Computed values

| Formula | Symmetry | System | Method | Remark | Result | experiment |
|---|---|---|---|---|---|---|
| LiC2HO2 | P-1 | [100] axis strained by +3%, remaining dimensions unchanged | r²SCAN | - | calculated band gap 3.64 eV | - |
| Li2CaSiSTe3 | Cm | - | HSE | - | aggregate shear-wave velocity V_S 1.855 km/s; Debye temperature derived from elastic moduli 206.3 K | - |
| Zn2GaPN4 | I-4 | +3% biaxial strain in the (001) plane | M06-SX | - | calculated band gap 4.02 eV | - |
| CuAg4 | I4/mmm | - | GGA-PBEsol | - | cell volume per atom 15.6 Å³ per atom | - |
| ordered Al0.5In0.5Se2 | C2/m | - | HSE06+D3(BJ) | - | calculated band gap 1.09 eV | - |
| Al3RhIr2 | Cmmm | -1% equibiaxial strain in (001) | r²SCAN | - | strain energy 3.305 meV atom⁻¹; half-trace of the in-plane stress tensor (compression negative) -3.912 GPa | - |
| Zn2SnRb2Te4 | C2/m | - | DFT-LDA | - | ΔH_f -0.61 eV atom⁻¹ | - |
| MgS | P42/mnm | -2% equibiaxial strain in (110) | r²SCAN | - | perpendicular strain ε_⊥ along the (110) normal 2.029 % | - |
| Zr2AlN | R-3m | - | HSE | - | cell volume per atom 16.2 Å³ per atom | - |
| Mg2Ga2S3Te2 | P-3m1 | on the lattice of Mg2Al2S3Te2 | DD-r²SCANH | - | calculated E_g^dir 3.180 eV | - |
| SrBaSb2O4Cl2 | Amm2 | - | HSE | - | ΔH_f -2.15 eV atom⁻¹ | - |
| WBa2O5 | Pnma | [001] axis strained by +3%, remaining dimensions unchanged | HSE | - | calculated band gap 4.25 eV | unstrained WBa2O5 (Pnma): band gap 3.9 eV (powder, UV-vis diffuse reflectance) |
| Pb2Ag4S2Te3Se | P1 | - | GGA-PBEsol | without LO-TO splitting | ω_max(Γ) 243 cm-1 | - |
| TiSTe | P-6m2 | on the lattice of MoSTe | r²SCAN+D3(BJ)+SOC | - | DOS near E_F (about ±0.2 eV) 0.890 states/eV per atom; largest orbital moment magnitude on any atom 0.106 Bohr magnetons | - |
| Au2CaF8 | C2/m | - | HSE | - | calculated E_g^dir 4.153 eV | - |
| SnGaZn2Cu4La2 | C222 | - | GGA-PBEsol | - | ΔH_f -0.33 eV atom⁻¹ | - |
| TiTa3CN3 | P4mm | - | r²SCAN+SOC | - | DOS near E_F (about ±0.2 eV) 0.393 states/eV per atom | - |
| TiBaS3 | P4mm | - | SOGGA | doubtful | cell volume per atom 21.3 Å³ per atom | TiBaS3 (P63/mmc): volume 22.92 Å³/atom (diffraction) |
| IrCr | P4/mmm | - | HSE | - | calculated band gap 0.00 eV | - |
| InCu | P6/mmm | - | HSE | without LO-TO splitting | ω_max(Γ) 206 cm-1 | - |
| W2O2I5Br3 | P1 | - | DFT-LDA | doubtful: it includes the strain energy of another functional's geometry | WOBr4–WOI4 mixing energy (I4 endmembers as reference) 2.541 meV atom⁻¹ | - |
| SrPdAl3 | I4mm | - | PET-OMat-S (machine-learned potential) | - | cell volume per atom 21.2 Å³ per atom | - |
| ZnInGaS4 | I-4 | - | r²SCAN+D4 | without LO-TO splitting | ω_max(Γ) 368 cm-1 | - |
| α-PbO2-type SnO2 | Pbcn | +3.6% shear strain between [010] and [100] | HSE | - | calculated band gap 3.11 eV | SnO2 (Pbcn): band gap 3.74 eV (film, optical transmission) |